YHfPt4Ga2 in P-6m2, (11-20) surface, 10.7 Å film by PET-OMat-S (machine-learned potential) -> specific surface energy 1.4 J/m2
VSn2PtSe8 in P2/m, monoclinic by HSE03 -> largest on-site spin moment 1.863 Bohr magnetons
SnGe3RuP4 in P1 by PET-OMat-S (machine-learned potential) -> polycrystalline shear wave velocity 3.338 km/s, ΘD (elastic) 408.5 K
Ir2BiO6 in P-31m, neutral Bi interstitial, 27-atom cell by r2SCAN (remark: not the ground state) -> electronic DOS in a window of about ±0.4 eV centered on the Fermi energy 0.453 states/eV per atom, spin polarization around the Fermi energy -28.35 %, total magnetic moment per cell 4.001 Bohr magnetons, largest on-site spin moment 0.526 Bohr magnetons
TiVInC in P63mc, hexagonal, (11-20)-oriented surface, t_film = 7.6 Å by PBEsol -> electronic DOS in a window of about ±0.2 eV centered on the Fermi energy 0.684 states/eV per atom
Tm in Fm-3m by r2SCAN -> magnetic moment per atom 1.6 Bohr magnetons per atom; vs experiment: Tm (P63/mmc): saturation moment per atom 7.14 μB (low-temperature saturation magnetization)
LaIrSn in P-62m, hexagonal by optB86b-vdW -> electronic DOS in a window of about ±0.2 eV centered on the Fermi energy 0.659 states/eV per atom
Ti2VMo2 in R-3m, rhombohedral by PBEsol -> ΔEf -0.1 eV/atom